Calculated properties

formula  symmetry  system  functional  remark  result  measured
monoclinic CaPbF4  P21/m, #11  O replacing F (site 1 of 4), 12.5% O-doped  r²SCAN+D3(BJ)  -  calculated largest spacing between adjacent energy levels near the Fermi level 3.251 eV; calculated gap between the highest occupied and lowest unoccupied levels 0.356 eV  -
orthorhombic Sc3CoC4(100) slab  Immm, #71  8.5-Å-thick slab  DFT (LDA)  -  electronic density of states near the Fermi level (within about 0.2 eV) 0.618 states/eV per atom  -
tetragonal Si2GeC  P-4m2, #115  -  DFT-PBEsol  doubtful  mixing energy relative to Ge3C and Si3C in the P-4m2 structure -39.81 meV/atom  -
trigonal Sn2PtS4Se2  P-3m1, #164  neutral antisite Pt on the Sn sublattice, pure-element reservoirs, 36-atom supercell  DFT (LDA)  doubtful: it includes the strain energy of another functional's geometry  formation energy -0.17 eV  -
tetragonal RuCuAl2(110) slab  P4/mmm, #123  10.7-Å-thick slab  DFT-PBE  -  calculated band-gap energy 0.00 eV  -
rhombohedral BiSbSeTe2  R3m, #160  isolated sheet, 3-layer  PBE+D3(BJ)  doubtful  ionization potential 4.74 eV  -
BaCu2Se2  I4/mmm  Cl substituting for Se, 1 in 10  MACE-MPA-0 (machine-learned potential)  -  ΔE_sub -0.38 eV  -
hexagonal ReB2  P63/mmc, #194  neutral interstitial O, supercell size: 24 atoms, chemical potential limit: Re-rich  DFT-PBEsol  -  formation energy 3.39 eV  -
trigonal ordered Al0.25Ga0.75Se  P3m1, #156  -  PBE0@PBE  -  calculated band-gap energy 2.47 eV  -
orthorhombic TiPtSi  Pnma, #62  neutral Ti vacancy, pure-element reservoirs, 24-atom supercell  PW91  doubtful: it includes the strain energy of another functional's geometry  formation energy 2.89 eV  -
monoclinic HfZrSn2S8  Pm, #6  isolated sheet, 2-layer  SevenNet-0+D3(BJ) (machine-learned potential)  -  cleaving energy 0.36 J m⁻²  -
orthorhombic Hf2ZrTiO8  Pmm2, #25  -  MACE-MPA-0 (machine-learned potential)  -  cell volume per atom 20.3 Å³/atom  -
trigonal Sc2Ge2Se2S3  P3m1, #156  -  DFT (LDA)  -  directionally averaged hole effective mass (harmonic mean) 0.553 mₑ  -
monoclinic Ni3Sn2Sb2(001) slab  C2/m, #12  10.1-Å-thick slab  DFT (LDA)  -  average nearest-neighbour interatomic distance 2.498 Å; film thickness measured between the outermost atomic centers 8.248 Å; shortest interatomic contact 2.403 Å  -
monoclinic ordered GaP0.8As0.2  Cm, #8  -  PBE0@PBE  -  calculated largest spacing between adjacent energy levels near the Fermi level 2.803 eV; calculated gap between the highest occupied and lowest unoccupied levels 2.803 eV  GaP0.8As0.2 (alloy, F-43m): band gap = 2.2 eV (300 K)
monoclinic Ag2Ni3Sn2(001) slab  C2/m, #12  14.9-Å-thick slab  DFT-PBE  doubtful: it includes the strain energy of another functional's geometry  surface energy 1.15 J m⁻²  -